DFT results

BiInO3 (Pna21), -1.2% biaxial strain in the (001) plane by DFT-PBEsol (remark: without LO-TO splitting) -> highest zone-center phonon 582 cm-1
Ag$_2$ZnGa (Cmmm, #65) by DFT-r2SCAN (remark: without LO-TO splitting) -> highest zone-center phonon 177 cm-1
YGaO$_2$S (P4mm, #99) by DFT-PBEsol (remark: without LO-TO splitting) -> highest zone-center phonon 555 cm-1
tetradymite-type Sb$_2$SeTe$_2$ by PBEsol+D3(BJ)-ATM (remark: without LO-TO splitting) -> highest zone-center phonon 181 cm-1 [experiment: highest zone-centre phonon 168 cm⁻¹ (rhombohedral tetradymite-type, 300 K, polarised micro-Raman)]
Ta4Cr (I4/m) by DFT-PBEsol (remark: without LO-TO splitting) -> highest zone-center phonon 217 cm-1
MoP$_2$ (Cmc2$_1$, #36), +2% biaxial strain parallel to (100), zero out-of-plane strain by DFT-PBEsol (remark: without LO-TO splitting) -> highest zone-center phonon 496 cm-1
ScY$_4$N$_5$ (I4/m, #87), in the ScIn$_4$N$_5$ lattice by PET-MAD-S 1.6 (machine-learned potential) (remark: without LO-TO splitting) -> highest zone-center phonon 581 cm-1
MgPbCdZnTe$_4$ (P2/m, #10) by DFT-HSE06 (remark: without LO-TO splitting) -> highest zone-center phonon 267 cm-1
SnGe$_5$ (P$\bar{4}$m2, #115) by DFT-r2SCAN (remark: without LO-TO splitting) -> highest zone-center phonon 280 cm-1
ReFeB$_2$ (Amm2, #38) by DFT-HSE06 (remark: doubtful; without LO-TO splitting) -> highest zone-center phonon 741 cm-1
Zr$_4$BN$_3$ (Pm$\bar{3}$m, #221) by PET-OMAD-S (machine-learned potential) (remark: without LO-TO splitting) -> highest zone-center phonon 596 cm-1
CuTe2S (Cm) by DFT-PBEsol (remark: without LO-TO splitting) -> highest zone-center phonon 286 cm-1
D03 Fe$_3$Al, (111) biaxial strain, ε = +3.6% by DFT-PBEsol (remark: without LO-TO splitting) -> highest zone-center phonon 372 cm-1
TaW$_2$Cr (Imm2, #44) by DFT-PBEsol (remark: without LO-TO splitting) -> highest zone-center phonon 291 cm-1
Sr$_2$PtH$_4$ (I4/mmm, #139), (001) biaxial strain, ε = -2% by DFT-PBEsol (remark: without LO-TO splitting) -> highest zone-center phonon 1990 cm-1
Sb$_3$AsO$_4$F$_4$ (P1, #1) by HSE06+D3(BJ) (remark: without LO-TO splitting) -> highest zone-center phonon 774 cm-1
In$_2$AgSn$_2$ (P3m1, #156) by DFT-PBEsol (remark: without LO-TO splitting) -> highest zone-center phonon 138 cm-1
Ag4SnSb (P4mm) by DFT-PBEsol (remark: without LO-TO splitting) -> highest zone-center phonon 152 cm-1
GaInAs$_2$ (R$\bar{3}$m, #166) by DFT-r2SCAN (remark: without LO-TO splitting) -> highest zone-center phonon 157 cm-1
ScBiS$_2$ (C2/c, #15) by DFT-HSE06 (remark: without LO-TO splitting) -> highest zone-center phonon 360 cm-1
FrGe$_2$F$_5$ (I4/mmm, #139) by DFT-r2SCAN (remark: without LO-TO splitting) -> highest zone-center phonon 253 cm-1
NaCuF2 (P63/mmc) by DFT-PBEsol (remark: without LO-TO splitting) -> highest zone-center phonon 337 cm-1
FeB-type HfSi, +1.5% biaxial strain parallel to (100), zero out-of-plane strain by MACE-MPA-0 (machine-learned potential) (remark: without LO-TO splitting) -> highest zone-center phonon 326 cm-1
Ga$_4$Al$_2$As$_3$P$_3$ (P3m1, #156) by DFT-PBEsol (remark: without LO-TO splitting) -> highest zone-center phonon 436 cm-1
TlSnGaF$_6$ (P3, #143) by r2SCAN+rVV10 (remark: without LO-TO splitting) -> highest zone-center phonon 554 cm-1
alpha-GeTe by DFT-r2SCAN (remark: without LO-TO splitting) -> highest zone-center phonon 157 cm-1 [experiment: highest zone-centre phonon 122 cm⁻¹ (rhombohedral, A1 mode, Raman)]
K2InH5 (P4/mmm) by N12 (remark: without LO-TO splitting) -> highest zone-center phonon 1439 cm-1
Sr2MnTeO6 (Fm-3m) by DFT-r2SCAN (remark: not the ground state; without LO-TO splitting) -> highest zone-center phonon 711 cm-1
Y2SiSe (P4/mmm) by DFT (LDA) (remark: without LO-TO splitting) -> highest zone-center phonon 293 cm-1
RuRh$_3$ (P4/mmm, #123) by DFT-PBEsol (remark: without LO-TO splitting) -> highest zone-center phonon 234 cm-1
SO2 (P212121), at 8 GPa by PET-OMat-S+D3(BJ) (machine-learned potential) (remark: without LO-TO splitting) -> highest zone-center phonon 1236 cm-1 [experiment: SO2 (Aea2) at ambient pressure: highest zone-centre phonon 1322 cm⁻¹ (infrared absorption)]
Ba2N2I (C2/c), on the lattice of Ba2N2Br by PET-OMat-S (machine-learned potential) (remark: without LO-TO splitting) -> highest zone-center phonon 1283 cm-1